Calculated properties

formula, symmetry, system, functional, remark, formation energy from the elements [eV/atom], lab value
GeO₂, "P6₃/mmc, hexagonal", -, r2SCAN+D3(BJ), -, -1.62, "GeO2 (hexagonal, P3121): formation enthalpy -132.58 kcal/mol (298 K, fluorine bomb calorimetry)"
InGa5P3SbAs2, Pm, -, PET-OMat-S (machine-learned potential), -, -0.29, -
Cs₂AgInCl₂F₄, "I4/mmm, tetragonal", -, PBEsol, -, -2.03, -
SrLaSi4, P2/c, -, rSCAN, doubtful: it includes the strain energy of another functional's geometry, -0.55, -
In₂GaAl₃Sb₆, "Cm, monoclinic", -, r2SCAN, -, -0.24, -
SiO₂, "Pna2₁, orthorhombic", -, RPBE, doubtful: it includes the strain energy of another functional's geometry, -2.54, "SiO2 (cristobalite): formation enthalpy -909.5 kJ/mol, or -3.142 eV/atom (298 K, marked uncertain)"
Si2CO6, C2, -, PBEsol+D3(BJ), doubtful: it includes the strain energy of another functional's geometry, -2.17, -
Pb₂CaWO₆, "I4/m, tetragonal", -, PBEsol, -, -2.03, -
InGaNAs, "P3m1, trigonal", -, PBEsol, -, -0.11, -
Mn₂CoNi, "P4/mmm, tetragonal", -, PBEsol, -, 0.04, -
Ga₆P₂As₃Sb, "Cm, monoclinic", -, r2SCAN, -, -0.39, -
FeTeS, "Pmn2₁, orthorhombic", -, LAK, doubtful: it includes the strain energy of another functional's geometry, 0.05, -
V2Al5, P4/mbm, -, PBE, doubtful: it includes the strain energy of another functional's geometry, -0.21, -
ZrTi₂N₃, "P2/m, monoclinic", -, PBE, doubtful: it includes the strain energy of another functional's geometry, -1.66, -
HfZrCN, "R3m, rhombohedral", -, r2SCAN, doubtful: it includes the strain energy of another functional's geometry, -1.57, -
ZrTi, P-3m1, -, optB86b-vdW, doubtful: it includes the strain energy of another functional's geometry, 0.06, -
W₃Au, "Fm3̄m, cubic", -, RPBE, -, 0.57, -
Cd2AsP3, C2, -, PET-OMat-S+D3(BJ) (machine-learned potential), -, -0.04, -
CsK₃Cl₂I₂, "I4/mmm, tetragonal", -, PBEsol, -, -1.78, -
Na3PN2O6, Imm2, -, PBE+D3(BJ), -, -1.20, -
Na₂CdSi, "F4̄3m, cubic", -, MACE-MPA-0 (machine-learned potential), -, 0.04, -
CaIrS₃, "Cmcm, orthorhombic", -, PBE, -, -0.90, -
Pt₂Si, "P6̄2m, hexagonal", -, r2SCAN, -, -0.64, "Pt2Si (I4/mmm): formation enthalpy -190 kJ/mol (298.15 K, calorimetry)"
CrFeB8, P2/m, -, PET-OMat-S (machine-learned potential), -, -0.24, -
NaLaZn₃CdP₄, "Pm, monoclinic", -, PET-MAD-S 1.6 (machine-learned potential), -, -0.70, -
TiTaGe₂Si₂, "F222, orthorhombic", -, PBEsol, -, -0.50, -
SnPb₂Si₃Ge₆, "Cm, monoclinic", -, PET-OMAD-S (machine-learned potential), -, 0.16, -
ordered Zr₀.₅Ti₀.₅Te₂, "P2/m, monoclinic", "nanosheet, 1 layer", PET-OMat-S (machine-learned potential), doubtful: it includes the strain energy of another functional's geometry, -0.78, -
Cs₄Sn₃PbI₁₂, "Pm, monoclinic", -, PET-OMat-S (machine-learned potential), -, -1.11, -
HfSiO4, I41/amd, -, PBEsol, -, -3.21, "formation enthalpy -2050 kJ/mol (powder, 298 K, drop solution calorimetry)"
In5GaAl4P10, Pm, -, TPSS, doubtful: it includes the strain energy of another functional's geometry, -0.36, -
CsCl-type CsBr, -, -, r2SCAN+D3(BJ), doubtful: it includes the strain energy of another functional's geometry, -2.20, "formation enthalpy -405.8 kJ/mol, or -2.103 eV/atom (298 K)"